At the PET-OMAD-S (machine-learned potential) level, Ga2InN3 (I-4m2) shows an E$_{f}$ of -0.4 eV/atom. According to DFT-PBEsol, hexagonal GaTi$_{2}$ (P6$_{3}$/mmc) (-4.5% biaxial strain in the (0001) plane, other dimensions held) has a D(E) averaged from about 0.2 eV below to about 0.2 eV above E$_{F}$ of 0.939 states/eV per atom, an intraband plasma frequency ω$_{p}$ (isotropic average) of 3.786 eV, an ω$_{p}$ (basal plane) of 3.319 eV, an intraband plasma frequency ω$_{p}$ (E ∥ c) of 4.581 eV, a product of resistivity and electron mean free path, averaged over directions of 10.35 10⁻¹⁶ Ω m² and an in-plane ρλ product of 12.72 10⁻¹⁶ Ω m². At the DFT-r2SCAN level, Cu3Au-type Pt$_{3}$Sc shows a D(E) averaged from about 0.2 eV below to about 0.2 eV above E$_{F}$ of 0.662 states/eV per atom, an average v$_{F}$ of 4.043 10⁵ m/s, an intraband plasma frequency ω$_{p}$ (isotropic average) of 4.928 eV and a product of resistivity and electron mean free path, averaged over directions of 10.28 10⁻¹⁶ Ω m². At the DFT-PBEsol level, tetragonal ZnHg$_{2}$Te$_{3}$ (I-4m2) shows a Hill-averaged shear modulus G$_{H}$ of 16.41 GPa, an E$_{Hill}$ of 43.83 GPa, an elastic modulus C$_{11}$ of 70.34 GPa, an elastic modulus C$_{12}$ of 25.35 GPa, an elastic modulus C$_{13}$ of 37.83 GPa and an elastic modulus C$_{33}$ of 57.02 GPa. According to GW (G0W0 from PBEsol), tetragonal InAlP$_{2}$ (P-4m2) has a calculated energy gap of 2.1 eV. Measurements on Al0.5In0.5P (alloy, F-43m) find a smallest direct gap of 2.69 eV (film, 5 K). According to DFT-PBEsol, cubic perovskite CdCsF₃ (Pm-3m, No. 221) ((001) plane strained biaxially by +1%) has a mean atomic volume of 18 Å3/atom. At the WC level, half-Heusler ZnLiP (remark: without LO-TO splitting) shows a highest optical phonon frequency at Γ of 377 cm-1. In experiments on ZnLiP (F-43m), the highest zone-centre phonon is 363 cm⁻¹ (Raman scattering). At the WC level, face-centered cubic Ir (at 12 GPa) shows a D(E) averaged from about 0.2 eV below to about 0.2 eV above E$_{F}$ of 0.868 states/eV per atom and an average v$_{F}$ of 8.221 10⁵ m/s. At the DFT (LDA) level, cubic BN (F-43m) shows a calculated lowest direct bandgap of 8.788 eV. In the lab, BN (hexagonal (layered), P63/mmc) shows a smallest direct gap of 6.42 eV (film, 300 K, photocurrent excitation spectroscopy). At the MACE-MPA-0 (machine-learned potential) level, tetragonal RbSe$_{2}$ (I4/mmm) (remark: without LO-TO splitting) shows a highest optical phonon frequency at Γ of 286 cm-1. According to LDA (VWN), MoTi2N3 (I4/mmm) (on the lattice of ZrTi2N3) has a D(E) averaged from about 0.2 eV below to about 0.2 eV above E$_{F}$ of 0.566 states/eV per atom. At the DFT-PBEsol level, Al2S3 (R-3c) (remark: without LO-TO splitting) shows a highest optical phonon frequency at Γ of 411 cm-1. According to GFN1-xTB (tight binding), RuO2 (P42/mnm) (at 3 GPa) has a mean atomic volume of 10 Å3/atom. Experiment gives RuO2 (P42/mnm) at ambient pressure a volume of 10.45 Å³/atom (diffraction). At the PET-OMAD-S (machine-learned potential) level, zinc-blende AlAs (F-43m) (+1.6% uniaxial strain along [001]) (remark: without LO-TO splitting) shows a highest optical phonon frequency at Γ of 349 cm-1. In the lab, unstrained AlAs (zinc blende, F-43m) shows a highest zone-centre phonon of 363 cm⁻¹ (Raman). At the DFT-PBEsol level, fluorite-type LaH2 (Fm-3m) (remark: without LO-TO splitting) shows a highest optical phonon frequency at Γ of 963 cm-1. According to B3LYP, KO3Cl phase II (R3m) has a calculated energy gap of 7.1 eV. When KO3Cl (P21/m) is measured, the band gap is 8.0 eV (reflection and photoemission yield spectra).